DFT results

Formula, Space group, System, measured, Theory, Remark, Result
Ni2CeSiGe, I4mm, +3.38% shear strain between [001] and [110], -, PBE, -, density of states within about 0.2 eV of the Fermi level 1.345 states/eV per atom; energy relative to the unstrained cell 3.104 meV/atom; shear stress 1.962 GPa
ordered Si0.5Sn0.5, Cm, -, -, PET-OMAD-S (machine-learned potential), -, volume 26.7 Å³ per atom
MgSrOS, R3m, at 4 GPa, -, PBE, -, calculated band gap 2.37 eV
Ruddlesden-Popper Sr2SnO4, I4/mmm, -, -, PBE, -, volume 15.7 Å³ per atom
BeSO4, F-43m, -, BeSO4 (I-4): volume = 11.59 Å³/atom (diffraction), MACE-MPA-0 (machine-learned potential), -, volume 15.0 Å³ per atom
10H-zinc sulfide, P6_3mc, at 3 GPa, ZnS (phase not stated) at ambient pressure: electron mass = 0.28 m_e (at Γ), r2SCAN+D3(BJ)-ATM, -, mean electron effective mass 0.20 electron masses
Zr2Cu, I4/mmm, -, volume = 19.33 Å³/atom (diffraction), r2SCAN, -, volume 19.3 Å³ per atom
NaAgAl2S4, C2/m, at 1 GPa, -, PBEsol, -, lattice constant a 14.23 Å; lattice constant b 3.491 Å; lattice constant c 6.032 Å; density 3.796 g/cm³; mean distance to the nearest neighbour 2.487 Å; mean distance from the Al site to its 6 nearest neighbours 2.417 Å
BaPbHf2O6, P4/mmm, -2% biaxial strain in the (001) plane, -, LDA, -, mean electron effective mass 0.76 electron masses
NbIrS, Pmn2_1, -, -, PET-MAD-S 1.6+D3(BJ) (machine-learned potential), -, bulk modulus 157 GPa
LuGa3O6, Cm, -, -, PBE, -, mean distance from the Lu site to its 4 nearest neighbours 2.197 Å
Bi3Li2NaS6, C2/m, +1.5% biaxial strain in the (010) plane, -, r2SCAN, -, "energy relative to the unstrained cell 2.714 meV/atom; mean in-plane stress, positive in tension 1.265 GPa"
ordered Sn0.75Ge0.25O, P2_1, -, -, rev-vdW-DF2, doubtful, hole mass (harmonic mean over directions) 1.167 m_e
ZrHfSr2O6, I4/m, +1.6% biaxial strain in the (001) plane, -, LDA, -, calculated smallest direct gap 3.820 eV
SnHf2SiO8, I-4m2, +2% biaxial strain in the (001) plane, -, PBE, -, volume 12.4 Å³ per atom
HfNCl, R-3m, +0.5% biaxial strain in the (0001) plane, -, PBE+D3(BJ), -, strain normal to the (0001) plane -0.366 %